Computed values

Compound & Space group & Case & Theory & Remark & Result & measured \\
\hline
ordered Ge$_{0.5}$Si$_{0.5}$O$_{2}$ & Cmmm & (010)-plane biaxial strain: +1.6%, cell clamped out of plane & WC & - & theoretical direct band gap 2.451 eV & - \\
NaLiTe & P4/nmm & - & PBEsol+D3(BJ) & - & mean atomic volume 22.8 A^3/atom & NaLiTe (Pnma): volume 25.07 Å³/atom (diffraction) \\
AlNbO$_{4}$ & F$\bar{4}$3m & - & evGW@r2SCAN & - & theoretical band gap 8.24 eV & - \\
BrCl$_{5}$LuNa$_{3}$ & P1 & - & PBEsol & - & theoretical band gap 4.88 eV & - \\
GeHfP$_{4}$Sn$_{2}$ & Cm & - & HSE06 & - & theoretical direct band gap 1.253 eV & - \\
AuCu$_{2}$InSn$_{2}$ & P$\bar{4}$m2 & - & HISS & - & mean atomic volume 20.1 A^3/atom & - \\
ScSn2 & Cmcm & - & PBEsol & - & ΔH$_{f}$ -0.57 eV per atom & - \\
As$_{2}$W & P6$_{3}$/mmc & - & MACE-MPA-0 (machine-learned potential) & doubtful: it relaxed to a cell whose proportions differ from the given one's by over 8% & ΔH$_{f}$ -0.05 eV per atom & - \\
Ca$_{4}$CuZn & P4/mmm & in the Ca$_{4}$AuZn lattice & LDA & - & density of states within about 0.2 eV of the Fermi energy 0.942 states/eV per atom & - \\
Mg$_{3}$Nb$_{2}$O$_{8}$ & R$\bar{3}$m & - & PBEsol & - & ω$_{max}$(Γ) of the simulation cell 850.2 cm⁻¹ & - \\
NOSe$_{2}$ & P$\bar{1}$ & - & r2SCAN+D3(BJ) & - & min. optical phonon freq. at Γ (imag. as negative) 38.75 cm⁻¹ & - \\
Al$_{2}$Ru & I4/mmm & +2.25% strain along [001], no Poisson relaxation & HISS & - & E(ε) − E(0) 6.150 meV atom⁻¹; σ$_{uniaxial}$ (tensile > 0) 6.316 GPa & - \\
TaFeIr2 & I-4m2 & - & r2SCAN & not the ground state & mean atomic volume 14.6 A^3/atom & - \\
As$_{2}$Cd & Pna2$_{1}$ & - & PBEsol & - & Debye temperature derived from elastic moduli 219.8 K & - \\
vacancy-ordered double perovskite Br$_{6}$Cs$_{2}$Hf & - & - & r2SCAN & without LO-TO splitting & highest phonon wavenumber at q = 0 (without LO–TO splitting) 200 cm⁻¹ & - \\
Pb3SnO6 & R-3 & - & PBEsol0 & - & mean atomic volume 13.9 A^3/atom & - \\
BiBr$_{3}$Cl$_{3}$HgRb & P1 & - & r2SCAN+D4 & doubtful: it includes the strain energy of another functional's geometry & ΔH$_{f}$ -1.25 eV per atom & - \\
CdHgZn4S2Te4 & C222 & - & PBEsol & - & longitudinal sound velocity v$_{l}$ (polycrystalline) 3.691 km s⁻¹; transverse wave speed c$_{T}$ in a polycrystalline solid 1.863 km s⁻¹; Debye temperature derived from elastic moduli 208.2 K & - \\
RhRu$_{2}$ & R32 & - & rMS-RPBEl & - & density of states within about 0.2 eV of the Fermi energy 0.836 states/eV per atom & - \\
Ba2Zn2AsSbF2 & P4mm & -1% uniaxial strain along [100] & r2SCAN & - & E(ε) − E(0) 0.629 meV atom⁻¹; σ$_{uniaxial}$ (tensile > 0) -0.893 GPa & - \\
AlAu$_{2}$Cu & Cmmm & in the Pd$_{2}$CuAl lattice & LDA & - & density of states within about 0.2 eV of the Fermi energy 0.253 states/eV per atom; average v$_{F}$ 10.93 10⁵ m/s & - \\
Mg5Zn & P-62m & - & r2SCAN & - & c-axis resistivity–mean free path product 10.08 10⁻¹⁶ Ω m² & - \\
F$_{3}$OW & Cmcm & - & rVV10 & - & ΔH$_{f}$ -2.60 eV per atom & - \\
ordered Na$_{0.75}$Li$_{0.25}$Cl$_{0.75}$Br$_{0.25}$ & P4/mmm & - & PBEsol & - & effective mass of electrons 0.38 m_e & - \\